formula; space group; case; method; remark; result; experiment
PtCuGaCd; F-43m; -; DFT (r2SCAN); -; E_f -0.22 eV atom⁻¹; -
RhPd; I4_1/amd, tetragonal; -; DFT (PBEsol); -; E_f 0.08 eV atom⁻¹; -
HfAg5; P4/mmm, tetragonal; -; DFT (r2SCAN); doubtful: two programs disagree under PBEsol; n(193 nm) 0.997; -
CH4N2Se; Pmc2_1, orthorhombic; -; HSE06+D3; doubtful: two programs disagree under rVV10; unit-cell edge length c 7.712 Å; -
Ca3FeNb2O9; P-3m1, trigonal; external pressure of 12 GPa; DFT (PBEsol); doubtful: the cells may be in different spin or electronic states, so their differences needn't come from the stated change; magnetization M 0.00 μ_B/atom; -
IrCuN4; Cmmm, orthorhombic; -; vdW-DF; -; E_f 1.15 eV atom⁻¹; -
AgPO3; R-3, rhombohedral; -; DFT (PBEsol); -; minimum optical phonon frequency ω_min at the Γ point (imaginary modes negative) 83.53 1/cm; -
ZrGa12; Fm-3m, cubic; -; SevenNet-0 (machine-learned potential); -; E_f 0.22 eV atom⁻¹; -
Ga2AlP3; Cm, monoclinic; external pressure of 1 GPa; DFT (PBEsol); -; average volume per atom 20.0 Å³ per atom; -
CsCd4Bi3; P4/mmm, tetragonal; -; hybrid DFT (HSE06); -; density of electronic states g(E) within roughly 0.2 eV on either side of the Fermi level 0.093 states/eV per atom; -
B2 MnPd; -; (111)-plane biaxial strain: -2%; WC; not the ground state; average volume per atom 14.2 Å³ per atom; unstrained MnPd (Pm-3m): volume 15.63 Å³/atom (diffraction)
Sc5Sb4Se; I4/m, tetragonal; [100] axis strained by +1.5%, remaining dimensions unchanged; DFT (PBEsol); -; "density of electronic states g(E) within roughly 0.2 eV on either side of the Fermi level 0.282 states/eV per atom; E(ε) − E(0) 2.401 meV/atom; uniaxial stress (tension positive) 2.204 GPa"; -
LaMnNP; P4/nmm, tetragonal; -; hybrid DFT (HSE06); doubtful: it includes the strain energy of another functional's geometry; E_f -0.95 eV atom⁻¹; -
TaTiCo6; I4mm; -; rSCAN; -; average volume per atom 11.9 Å³ per atom; -
phenanthrene (C14H10); -; external pressure of 3 GPa; r2SCAN+D3(BJ); -; "longest H bond length in the first coordination shell 1.083 Å; volume change -14.35 %"; -
Al2Ga2N2PAs; Pm; -; TPSS; doubtful: it includes the strain energy of another functional's geometry; relative energy vs. Cm ordering 0.952 meV/atom; -
Pd2AlPb3; Fmm2, orthorhombic; fixed Pd2InPb3 cell; HSEsol; -; theoretical electronic band gap 0.00 eV; -
NbAu; P4/mmm, tetragonal; -; DFT (r2SCAN); -; E_f -0.14 eV atom⁻¹; -
CsNa2TaSe3O; Cm, monoclinic; external pressure of 3 GPa; GW (G0W0 from HSE06); -; theoretical min. direct gap 4.723 eV; -
Ru2In3Pb; Pmmm; -; r2SCAN+SOC; -; average volume per atom 21.6 Å³ per atom; -
Co4Pt5Cu; P4/mmm; +3% biaxial strain in the (001) plane; DFT (PBEsol); -; strain perpendicular to the (001) plane -3.645 %; -
Cs5AuO2Te; P4/mmm, tetragonal; [001] axis strained by +1.5%, remaining dimensions unchanged; SCAN+rVV10; -; "energy at which optical absorption first reaches 10 per micrometre 2.639 eV; reflectance at 589 nm 13.24 %; n(589 nm) 2.144; extinction coefficient k at 589 nm 0.014; n(193 nm) 1.396; extinction coefficient k at 193 nm 0.976"; -
CaSbO3; R-3; on the lattice of CaBiO3; DFT (PBEsol); -; electron effective mass m* 0.48 m_e; -
Sr4O2TeSe; Amm2, orthorhombic; -; DFT (r2SCAN); -; average volume per atom 27.1 Å³ per atom; -
Rb2NaMnH6; P-3m1, trigonal; -; SevenNet-0 (machine-learned potential); -; average volume per atom 18.1 Å³ per atom; -
Mn3MoO6; R-3; -; MACE-MPA-0 (machine-learned potential); -; average volume per atom 12.6 Å³ per atom; -
Zr2Mn6B; Fm-3m, cubic; spin-parallel state; MVS; -; magnetization M 1.66 μ_B/atom; -
KMnC3N3; Fm-3m, cubic; -; DFT (LDA); -; "density of electronic states g(E) within roughly 0.4 eV on either side of the Fermi level 0.244 states/eV per atom; spin polarization around the Fermi energy -81.67 %; largest local magnetic moment (spin contribution) 1.349 Bohr magnetons"; -
Rb3CrTe4; I-43m; -1% biaxial strain in the (001) plane; SOGGA; -; magnetization M 0.12 μ_B/atom; -
AgAuGa2Se4; I-4, tetragonal; -; hybrid DFT (HSE06); -; E_f -0.50 eV atom⁻¹; -
Mn2TiS4; Cm, monoclinic; (001)-plane biaxial strain: +0.8%; PET-OMat-S (machine-learned potential); -; "E(ε) − E(0) 0.522 meV/atom; mean in-plane stress (negative in compression) 0.638 GPa"; -
SrPbSn2O6; I-42m; -1.5% biaxial strain in the (100) plane; DFT (PBEsol); -; average volume per atom 13.1 Å³ per atom; -